Computed values

Within DFT (r2SCAN), YGaV2O8 (I-4) is found to have a mean atomic volume of 10.8 Å³ per atom.

AuSb (P21/m) was studied in DFT-PBEsol, where its mean atomic volume equals 21.9 Å³ per atom.

Within PBEsol+D3, Cd3Hg2S5 (R3m) is found to have a mean atomic volume of 24.5 Å³ per atom.

Within MACE-MPA-0 (machine-learned potential), L12 Pd3Sn (ε_biax = +2% in the (110) plane) is found to have a mean atomic volume of 17.1 Å³ per atom. Experiment gives unstrained Pd3Sn (Pm-3m) a volume of 15.61 Å³/atom (diffraction).

Within SCAN+rVV10, AlAsSiSe (P3m1) is found to have a mean atomic volume of 24.0 Å³ per atom.

FrCs2I3Br6 (C2/m) was studied in PET-MAD-S 1.6 (machine-learned potential), where its mean atomic volume equals 40.2 Å³ per atom.

Within DFT-PBEsol, cubic perovskite barium zirconate is found to have a mean atomic volume of 14.6 Å³ per atom. In the lab, it shows a volume of 14.73 Å³/atom (diffraction).

Al5P4As (R3m) was studied in PET-OMat-S (machine-learned potential), where its mean atomic volume equals 21.4 Å³ per atom.